DFT results

[r²SCAN] LuHfN2 (I41/amd), (001) surface: workfunction = 1.78 eV
[G0W0@HSE06] zinc-blende InAs (F-43m), start: HSE06: minimum direct G0W0 band gap (HSE06 starting point) = 0.64 eV, minimum direct gap minus fundamental gap (G0W0 on HSE06) = 0.00 eV [measured: band gap 0.35 eV (298 K)]
[r²SCAN] cubic K3MoF6 (Ia-3, cubic): bulk elastic modulus = 36 GPa
[r²SCAN] cubic ScMnCo2 (311) surface (Fm-3m, cubic): workfunction = 3.38 eV
[r²SCAN] orthorhombic Ba4Zn5As4O3 (170) surface (C2221, orthorhombic): r²SCAN adsorption energy E_ads of molecularly adsorbed CH4 = -0.17 eV
[HSE] Hg34Cd2O35(O3) (C2): mean atomic volume = 18.0 A^3/atom
[r2SCAN+U] cubic MgCr2O4 (Fd-3m, cubic): mean atomic volume = 10.4 A^3/atom [measured: volume 10.32 Å³/atom (293 K, diffraction)]
[r²SCAN] cubic ZrPtIn (F-43m, cubic): heat of formation = -0.87 eV per atom
[r²SCAN] orthorhombic Rb2BrClF8 (Immm, orthorhombic): magnetic moment = 0.00 μB/atom
[r2SCAN+rVV10] tetragonal Be(HCO3)2 (P4122, tetragonal): mean atomic volume = 9.8 A^3/atom
[HSE06+D3] monoclinic ordered LiAlTe1.5Se0.5 (C2, monoclinic): mean atomic volume = 26.3 A^3/atom
[GGA-PBEsol] cubic InP (Pa-3, cubic): mean atomic volume = 23.0 A^3/atom [measured: InP (F-43m): volume 25.03 Å³/atom (diffraction)]
[r²SCAN] Ag7Zr4O12 (P31m): mass density = 5.84 g/cm³, atomization energy per atom = 5.27 eV per atom, density of states at the Fermi level = 0.344 per eV per atom
[r2SCAN, quasi-harmonic to first order] monoclinic TiGeO4 (P2/c, monoclinic): average linear CTE at 300 K (r2SCAN) = 6.2 ppm/K, linear thermal expansivity α averaged from 300 K to 1000 K using the r2SCAN meta-GGA = 7.8 ppm/K, mode-averaged Grüneisen parameter at 300 K calculated with the r²SCAN functional = 1.47, constant-volume thermal pressure coefficient at 300 K from the r2SCAN functional = 4.45 MPa/K
[r2SCAN+U] triclinic Y11GaW12O48 (P1, triclinic): heat of formation = -2.84 eV per atom
[r²SCAN] tetragonal Ni2CuAl (112) surface (I4/mmm, tetragonal), NSP calculation: workfunction = 4.91 eV
[r²SCAN] CuZn7Ge8N16 (P1): mean atomic volume = 11.3 A^3/atom
[the study of adsorption in HSE06 (starting from r2SCAN's structures)] rhombohedral Ba10Ni5Ta4O30 (0001) surface (R-3m, rhombohedral), slab: large: OH adsorption energy (HSE06) = 2.19 eV
[r²SCAN] triclinic In7GeCAs7S32 (111) surface (P1, triclinic) (remark: may be polar): surface energy γ = 0.35 J/m²
[r2SCAN+rVV10] monoclinic GeSi11C12 (Pm, monoclinic): bulk elastic modulus = 227 GPa
[r²SCAN] orthorhombic Cu2GeSe3 (101) surface: surface energy γ = 0.33 J/m²
[r2SCAN+rVV10] monoclinic Bi2MnSe4 (C2/m, monoclinic): shear modulus G = 17 GPa, elastic modulus (E) = 45 GPa
[r2SCAN+U+rVV10] triclinic Tl23Cu8RuBr48 (P-1, triclinic): heat of formation = -0.71 eV per atom
[r²SCAN] tetragonal FeGa3 (101) surface (P42/mnm, tetragonal), NSP calculation (remark: may be polar): surface energy γ = 1.61 J/m²
[r2SCAN+U] Ni4V9O27 (P-1): heat of formation = -2.07 eV per atom
[r²SCAN] orthorhombic HfSi2 (Cmcm, orthorhombic): heat of formation = -0.48 eV per atom
[r²SCAN] orthorhombic MnAl2B (Cmcm, orthorhombic): magnetic moment = 0.00 μB/atom
[HSE] monoclinic CuMo2SbO8 (C2/c, monoclinic): calculated lowest direct bandgap = 1.58 eV
[r²SCAN] MgAu2Ga (P63/mmc), (21-30) surface: surface energy γ = 1.05 J/m²
[r2SCAN+U+rVV10] MnInGaS4 (P3m1): bulk elastic modulus = 53 GPa
[GGA-PBEsol] hexagonal TiInB (P-6m2, hexagonal): heat of formation = -0.62 eV per atom
[r2SCAN+rVV10] triclinic ordered Sn0.1Si0.9 (P-1, triclinic): mass density = 2.91 g/cm³, energy relative to competing phases = 50 meV atom⁻¹, atomization energy per atom = 4.63 eV per atom